Calculated properties

| Formula | Space group | System | Functional | Remark | Result | experiment |
|---|---|---|---|---|---|---|
| tetragonal NbPd₂ | I4/mmm | - | DFT-r2SCAN | - | mean atomic volume 15.9 Å3/atom | - |
| monoclinic BeGaN₃Si | Cc | - | DFT-HSE06 | - | calculated smallest direct band-gap energy Eg,dir 5.77 eV | - |
| trigonal CoNi₂(0001) | P3̄m1 | slab: large | DFT-r2SCAN | - | DFT-r2SCAN H₂O adsorption energy -0.42 eV | - |
| NbO2 | P21/c | - | DFT-r2SCAN | - | lowest energy among non-FM spin configurations, referenced to FM -34 meV per magnetic atom | - |
| Ba2MoO5 | Pna21 | - | r2SCAN+U | - | static εr 22.3 | - |
| monoclinic Bi₂O₁₂Te₃ | C2/c | - | DFT-r2SCAN | - | mean atomic volume 13.5 Å3/atom | - |
| trigonal HfN₂Zn(112̄0) | P3m1 | against: water | r2SCAN+rVV10 | a learned potential puts a cut that couldn't be used 0.16 J/m² lower | semi-local DFT ionization potential (IP) 4.38 eV; semilocal electron affinity χ = E_vac − EC 1.75 eV | - |
| tetragonal AlIr₂SbTa₂ | I4̄2d | - | TASK | - | calculated bandgap energy 1.08 eV | - |
| trigonal Ca₂Te₅Y₂ | P3̄m1 | - | r2SCAN+rVV10 | - | mean atomic volume 33.4 Å3/atom | - |
| HgCdZn(SH)S2Cl | Pm | - | HSE06+D3 | - | formation energy per atom -0.65 eV atom⁻¹ | - |
| Zr3O | P321 | - | DFT-PBEsol | - | mean atomic volume 17.5 Å3/atom | Zr3O (R-3c): volume 17.83 Å³/atom (diffraction) |
| tetragonal Bi₂O₄Sr | I4/mmm | - | r2SCANh | - | mean atomic volume 18.1 Å3/atom | - |
| Rb2ZrSb2Te6 | C2/m | - | r2SCAN+rVV10 | - | total magnetic moment per atom 0.00 μB per atom | - |
| Tl3BaCdTa3O14 | R-3m | - | r2SCAN+rVV10 | - | crystallographic density Dx 9.17 g cm⁻³; cohesive energy 5.69 eV atom⁻¹ | - |
| monoclinic Cu₃K₃S₇W₂ | P2₁ | V_{Cu}⁰ | DFT-r2SCAN | - | change in total supercell magnetisation on introducing a vacancy 0.00 Bohr magnetons | - |
| tetragonal As₄B₂BeSi | I4̄ | - | DFT-HSE06 | - | calculated bandgap energy 1.44 eV | - |